Simulation summary

PET-MAD-S 1.6+D3(BJ) (machine-learned potential) run on BiInSb4Te9 (Cm, No. 8) finished: Voigt–Reuss–Hill shear modulus = 16.98 GPa, modulus of elasticity (Hill average) = 42.80 GPa
MACE-MPA-0 (machine-learned potential) run on Co2CSe (Pmn21, No. 31) finished: Voigt–Reuss–Hill shear modulus = 33.65 GPa, modulus of elasticity (Hill average) = 91.87 GPa
EAM (force field) run on Fe8Co4NiPd3 (Pmm2, No. 25) finished: Voigt–Reuss–Hill shear modulus = 43.73 GPa, modulus of elasticity (Hill average) = 119.6 GPa, highest Gamma-point phonon wavenumber of the calculated cell = 270.2 cm⁻¹, Poisson's ratio νH in the Hill approximation = 0.367, longitudinal sound velocity vl (polycrystalline) = 4.817 km s⁻¹, polycrystalline transverse sound velocity = 2.204 km s⁻¹
PET-OMat-S (machine-learned potential) run on ordered PtSi0.25Ge0.75 (Pm, No. 6) finished: Voigt–Reuss–Hill shear modulus = 44.67 GPa, modulus of elasticity (Hill average) = 121.8 GPa, highest Gamma-point phonon wavenumber of the calculated cell = 359.0 cm⁻¹, formation energy referenced to the Pnma phases of PtSi and PtGe = 3.406 meV atom⁻¹, Poisson's ratio νH in the Hill approximation = 0.364, longitudinal sound velocity vl (polycrystalline) = 4.014 km s⁻¹
MACE-MPA-0 (machine-learned potential) run on HfTiGeSiO8 (Pm, No. 6) finished: Voigt–Reuss–Hill shear modulus = 117.1 GPa, modulus of elasticity (Hill average) = 296.6 GPa, highest Gamma-point phonon wavenumber of the calculated cell = 818.6 cm⁻¹, formation energy referenced to the Pm phases of HfGe2SiO8 and HfTi2SiO8 = 2.187 meV atom⁻¹
PET-MAD-S 1.6 (machine-learned potential) run on WTiRu2O8 (Cmm2, No. 35) finished: Voigt–Reuss–Hill shear modulus = 98.51 GPa, modulus of elasticity (Hill average) = 259.1 GPa
rVV10 run on Sc2Ge2Se5 (P-3m1, No. 164) finished: Voigt–Reuss–Hill shear modulus = 22.67 GPa, modulus of elasticity (Hill average) = 57.73 GPa, elastic tensor component C11 = 94.02 GPa, elastic tensor component C12 = 27.26 GPa, elastic tensor component C13 = 22.01 GPa, elastic tensor component C33 = 60.63 GPa
SevenNet-l3i5 (machine-learned potential) run on Ti3IrSi4 (Pm, No. 6) finished: Voigt–Reuss–Hill shear modulus = 59.69 GPa, modulus of elasticity (Hill average) = 160.5 GPa, Poisson's ratio νH in the Hill approximation = 0.345
PET-OMAD-S (machine-learned potential) run on Cd2Sn2As3P (C2) finished: Voigt–Reuss–Hill shear modulus = 25.49 GPa, modulus of elasticity (Hill average) = 66.22 GPa, highest Gamma-point phonon wavenumber of the calculated cell = 316.1 cm⁻¹, formation energy referenced to the I-42d phases of CdSnP2 and CdSnAs2 = 1.267 meV atom⁻¹, Poisson's ratio νH in the Hill approximation = 0.299, longitudinal sound velocity vl (polycrystalline) = 4.027 km s⁻¹
PET-OMat-S (machine-learned potential) run on TaNbN2 (Imm2) finished: Voigt–Reuss–Hill shear modulus = 220.5 GPa, modulus of elasticity (Hill average) = 541.9 GPa
PET-OMat-S (machine-learned potential) run on ordered AlSb0.25As0.75 (P-43m, No. 215) finished: Voigt–Reuss–Hill shear modulus = 35.70 GPa, modulus of elasticity (Hill average) = 89.84 GPa, elastic tensor component C11 = 94.58 GPa, elastic tensor component C12 = 45.54 GPa, elastic tensor component C44 = 45.93 GPa, Poisson's ratio νH in the Hill approximation = 0.258
MACE-MPA-0 (machine-learned potential) run on Al4As3P (P-43m) finished: Voigt–Reuss–Hill shear modulus = 38.31 GPa, modulus of elasticity (Hill average) = 100.4 GPa, highest Gamma-point phonon wavenumber of the calculated cell = 368.6 cm⁻¹, formation energy referenced to the F-43m phases of AlP and AlAs = 5.779 meV atom⁻¹, Poisson's ratio νH in the Hill approximation = 0.311, HV (empirical estimate) = 5.785 GPa
MACE-MPA-0 (machine-learned potential) run on NbTiCN (I-4m2) finished: Voigt–Reuss–Hill shear modulus = 177.7 GPa, modulus of elasticity (Hill average) = 444.0 GPa, highest Gamma-point phonon wavenumber of the calculated cell = 665.9 cm⁻¹, formation energy referenced to the P4/mmm phases of NbTiN2 and NbTiC2 = -54.46 meV atom⁻¹, Poisson's ratio νH in the Hill approximation = 0.249, longitudinal sound velocity vl (polycrystalline) = 8.955 km s⁻¹; vs measured: NbTiCN (alloy, Fm-3m): Young's modulus = 460 GPa (sound velocity), Poisson's ratio = 0.22 (sound velocity)
SevenNet-l3i5 (machine-learned potential) run on Ni4Pt2Si3 (Amm2, No. 38) finished: Voigt–Reuss–Hill shear modulus = 38.35 GPa, modulus of elasticity (Hill average) = 107.0 GPa, highest Gamma-point phonon wavenumber of the calculated cell = 424.9 cm⁻¹, Poisson's ratio νH in the Hill approximation = 0.396, longitudinal sound velocity vl (polycrystalline) = 4.681 km s⁻¹, polycrystalline transverse sound velocity = 1.944 km s⁻¹
PET-OMat-S (machine-learned potential) run on Hf2TiVN4 (Cmmm, No. 65) finished: Voigt–Reuss–Hill shear modulus = 132.8 GPa, modulus of elasticity (Hill average) = 337.7 GPa, Poisson's ratio νH in the Hill approximation = 0.271
SevenNet-l3i5+D3(BJ) (machine-learned potential) run on ordered Sn0.5Ge0.125Si0.375 (Pmm2, No. 25) finished: Voigt–Reuss–Hill shear modulus = 22.42 GPa, modulus of elasticity (Hill average) = 60.02 GPa, Poisson's ratio νH in the Hill approximation = 0.339, HV (empirical estimate) = 3.385 GPa
MACE-MPA-0+D3(BJ) (machine-learned potential) run on tetragonal NaTaO3 (P4/mbm) finished: Voigt–Reuss–Hill shear modulus = 107.7 GPa, modulus of elasticity (Hill average) = 258.9 GPa, elastic tensor component C11 = 230.9 GPa, elastic tensor component C12 = 83.00 GPa, elastic tensor component C13 = 67.85 GPa, elastic tensor component C33 = 448.8 GPa
RPBE run on rock-salt scandium(III) nitride finished: Voigt–Reuss–Hill shear modulus = 145.8 GPa, modulus of elasticity (Hill average) = 346.8 GPa, elastic tensor component C11 = 354.8 GPa, elastic tensor component C12 = 102.2 GPa, elastic tensor component C44 = 160.4 GPa, Poisson's ratio νH in the Hill approximation = 0.190
PBE+D3(BJ) run on In3GaSe2S2 (P3m1, No. 156) finished: Voigt–Reuss–Hill shear modulus = 16.48 GPa, modulus of elasticity (Hill average) = 41.81 GPa, elastic tensor component C11 = 75.28 GPa, elastic tensor component C12 = 23.86 GPa
PET-MAD-S 1.6 (machine-learned potential) run on ordered MgAl0.5In0.5 (P2/m, No. 10) finished: Voigt–Reuss–Hill shear modulus = 25.11 GPa, modulus of elasticity (Hill average) = 64.62 GPa, formation energy referenced to the R-3m phases of MgAl and MgIn = 19.80 meV atom⁻¹, Poisson's ratio νH in the Hill approximation = 0.287, longitudinal sound velocity vl (polycrystalline) = 4.707 km s⁻¹, polycrystalline transverse sound velocity = 2.574 km s⁻¹
PET-OMat-S (machine-learned potential) run on Be6Te5Se (Cm) finished: Voigt–Reuss–Hill shear modulus = 41.24 GPa, modulus of elasticity (Hill average) = 99.90 GPa, highest Gamma-point phonon wavenumber of the calculated cell = 509.6 cm⁻¹, formation energy referenced to the F-43m phases of BeSe and BeTe = 14.63 meV atom⁻¹, Poisson's ratio νH in the Hill approximation = 0.211, longitudinal sound velocity vl (polycrystalline) = 4.797 km s⁻¹
PET-OMat-S (machine-learned potential) run on Pb2SiGeSn2 (P3m1, No. 156) finished: Voigt–Reuss–Hill shear modulus = 17.08 GPa, modulus of elasticity (Hill average) = 44.43 GPa, elastic tensor component C11 = 59.47 GPa, elastic tensor component C12 = 25.45 GPa, elastic tensor component C13 = 23.99 GPa, elastic tensor component C33 = 69.09 GPa
SevenNet-l3i5 (machine-learned potential) run on ordered Ta0.5Nb0.5C (C2/m, No. 12) finished: Voigt–Reuss–Hill shear modulus = 162.0 GPa, modulus of elasticity (Hill average) = 414.1 GPa, Poisson's ratio νH in the Hill approximation = 0.278, longitudinal sound velocity vl (polycrystalline) = 6.952 km s⁻¹, polycrystalline transverse sound velocity = 3.855 km s⁻¹, Debye temperature from elastic wave velocities = 569.0 K
MACE-MPA-0 (machine-learned potential) run on Pd2Ni3 (C2/m, No. 12) finished: Voigt–Reuss–Hill shear modulus = 62.92 GPa, modulus of elasticity (Hill average) = 169.0 GPa, Poisson's ratio νH in the Hill approximation = 0.343, longitudinal sound velocity vl (polycrystalline) = 5.112 km s⁻¹, polycrystalline transverse sound velocity = 2.501 km s⁻¹, Debye temperature from elastic wave velocities = 357.1 K
MACE-MPA-0 (machine-learned potential) run on Co4MnW3P4 (Pm) finished: Voigt–Reuss–Hill shear modulus = 107.5 GPa, modulus of elasticity (Hill average) = 275.9 GPa, highest Gamma-point phonon wavenumber of the calculated cell = 410.0 cm⁻¹, formation energy referenced to the Pnma phases of CoWP and CoMnP = 7.730 meV atom⁻¹
DFT (PBE) run on Sr3AlN3 (P63/m, No. 176) finished: Voigt–Reuss–Hill shear modulus = 33.66 GPa, modulus of elasticity (Hill average) = 84.11 GPa, elastic tensor component C11 = 89.27 GPa, elastic tensor component C12 = 21.70 GPa, elastic tensor component C13 = 44.35 GPa, elastic tensor component C33 = 120.3 GPa
MACE-MPA-0+D3(BJ) (machine-learned potential) run on MgHg2Zn3O6 (C2) finished: Voigt–Reuss–Hill shear modulus = 25.25 GPa, modulus of elasticity (Hill average) = 70.32 GPa, highest Gamma-point phonon wavenumber of the calculated cell = 502.4 cm⁻¹, formation energy referenced to the P-4m2 phases of MgZnO2 and HgZnO2 = 9.001 meV atom⁻¹, Poisson's ratio νH in the Hill approximation = 0.393, longitudinal sound velocity vl (polycrystalline) = 4.457 km s⁻¹
MACE-MPA-0 (machine-learned potential) run on Ag3Cu3Sn2 (Pmm2, No. 25) finished: Voigt–Reuss–Hill shear modulus = 22.30 GPa, modulus of elasticity (Hill average) = 61.18 GPa
PET-OMat-S (machine-learned potential) run on HfWTe8 (P422) finished: Voigt–Reuss–Hill shear modulus = 14.88 GPa, modulus of elasticity (Hill average) = 37.62 GPa, elastic tensor component C11 = 56.66 GPa, elastic tensor component C12 = 9.31 GPa, elastic tensor component C13 = 11.20 GPa, elastic tensor component C33 = 63.09 GPa
r2SCAN meta-GGA run on tetragonal tungstic oxide (P4/nmm, No. 129) finished: Voigt–Reuss–Hill shear modulus = 97.73 GPa, modulus of elasticity (Hill average) = 244.8 GPa, elastic tensor component C11 = 354.8 GPa, elastic tensor component C12 = 196.6 GPa, elastic tensor component C13 = 88.38 GPa, elastic tensor component C33 = 175.8 GPa
r²SCAN+rVV10 run on InAlAsBi (Cm, No. 8) finished: Voigt–Reuss–Hill shear modulus = 25.75 GPa, modulus of elasticity (Hill average) = 66.34 GPa, Poisson's ratio νH in the Hill approximation = 0.288, longitudinal sound velocity vl (polycrystalline) = 3.824 km s⁻¹, polycrystalline transverse sound velocity = 2.086 km s⁻¹, Debye temperature from elastic wave velocities = 223.2 K
PET-OMat-S (machine-learned potential) run on Si3C (Imm2, No. 44) finished: Voigt–Reuss–Hill shear modulus = 77.55 GPa, modulus of elasticity (Hill average) = 192.7 GPa, ΔE_mix vs. P63/mmc Si and P63/mmc C = 116.3 meV atom⁻¹, Poisson's ratio νH in the Hill approximation = 0.243, HV (empirical estimate) = 11.71 GPa, longitudinal sound velocity vl (polycrystalline) = 9.255 km s⁻¹